DFT results

CsCdAlSe3 (#20)
functional: r²SCAN
calculated energy band gap: 2.64 eV

Tl4Cu2Fe4O9 (#2), transition: Néel
functional: r2SCAN linear response, Monte Carlo
antiferromagnetic ordering temperature T_N from linear-response exchange parameters: 726 K

gallium niobate (#12)
functional: r²SCAN
r2SCAN electronic dielectric constant: 4.21

silicon carbide (#55)
functional: r²SCAN
magnetization M: 0.00 μB per atom

scandium thiophosphate (#12)
functional: r2SCAN+rVV10
V/N: 22.6 Å3/atom

Li2Hg2S3 (#42)
functional: r²SCAN
E_form: -0.75 eV/atom

Li2Co2VO4(AsO4) (#38)
functional: r2SCAN+U
ρ: 4.28 g cm⁻³

KMgFe4As4 (#123), double counting: fixed, kelvin: 600
functional: PBEsol+DMFT at 600 K with a fixed double counting
magnetic-ion contribution to the states at the poorer edge of the DMFT gap (0 if there is no gap or a wide band sets it): 0.0 %

TlInF4 (Pmma)
functional: HSE06
E_form: -2.37 eV/atom

K3Ni8P8 (#12)
functional: the learned potential PET-OMATPES, at its own relaxed structure and not DFT's
V (MLIP-relaxed): 19.83 Å3/atom
formation energy E_f from a purely MLIP-based relaxation: -0.529 eV/atom
MLIP hull distance at the MLIP-optimized geometry: 46 meV atom⁻¹

AuInTe2 (#72)
functional: GGA-PBEsol
ρ: 7.77 g cm⁻³

NaCdMoF6 (P312)
functional: r²SCAN
V/N: 14.4 Å3/atom

RbKNb2O6 (P4mm)
functional: r²SCAN
ρ: 5.03 g cm⁻³
signed distance to the hull of all other phases (positive above): 17 meV atom⁻¹
cohesion energy: 5.89 eV/atom

CsYbBr3 (#127)
functional: GGA-PBE
V/N: 38.4 Å3/atom

Cr2HF7 (#109)
functional: r2SCAN+U
ρ: 3.00 g cm⁻³
signed distance to the hull of all other phases (positive above): 40 meV atom⁻¹

Ba2ThSnO6 (#12)
functional: r²SCAN
magnetization M: 0.00 μB per atom

Fr2KMnO4 (#11)
functional: r2SCAN+U
E_form: -1.77 eV/atom

ZrNiGe (#186)
functional: r²SCAN
magnetization M: 0.00 μB per atom

potassium hexafluoroantimonate (#166)
functional: r²SCAN
calculated energy band gap: 6.00 eV

half-Heusler LaPtBi (F-43m)
functional: r2SCAN+rVV10
calculated energy band gap: 0.00 eV

CsRb2Mo3Re3As6 (#38), no spin
functional: r²SCAN
ρ: 6.03 g cm⁻³
cohesion energy: 4.32 eV/atom

Tl2PtF6 (#225)
functional: HSE06
calculated energy band gap: 4.08 eV

Ti2VN3 (#139)
functional: r²SCAN
V/N: 9.4 Å3/atom

CoMnSi2N4 (#5)
functional: r²SCAN
V/N: 10.3 Å3/atom

Rb2HgNiCl6 (#12)
functional: r2SCAN+rVV10
E_form: -1.52 eV/atom

SiH2Cl2 (#63)
functional: r2SCAN+D4
V/N: 20.9 Å3/atom

FeTaO4 (P2/c)
functional: r2SCAN+rVV10
largest atomic magnetic moment: 3.91 μ_B
μ0M: 0.00 T
energy by which FM order is favored over the best competing order: -26 meV per magnetic atom
observed: FeTaO4 (P42/mnm): ordered moment = 2.96 μB (for Fe, 77 K)

NaCaV2Se4 (P2/m)
functional: r2SCAN+rVV10
ρ: 4.73 g cm⁻³
signed distance to the hull of all other phases (positive above): 33 meV atom⁻¹
cohesion energy: 4.39 eV/atom
DOS at the Fermi level: 0.31 per eV per atom

Na2NiFeO4 (#10)
functional: r2SCAN+U
ρ: 4.53 g cm⁻³
signed distance to the hull of all other phases (positive above): 22 meV atom⁻¹
DOS at the Fermi level: 0.28 per eV per atom

sodium hexafluoronickelate(III) (#2)
functional: r2SCAN+U
V/N: 12.1 Å3/atom
observed: Na3NiF6 (P21/c): volume = 12.11 Å³/atom (diffraction)

Ba2S3 (I41md)
functional: r²SCAN
V/N: 29.2 Å3/atom

MnCl2 (Pnnm)
functional: r2SCAN+U+rVV10
largest atomic magnetic moment: 4.47 μ_B
μ0M: 0.00 T
energy by which FM order is favored over the best competing order: -32.8 meV per magnetic atom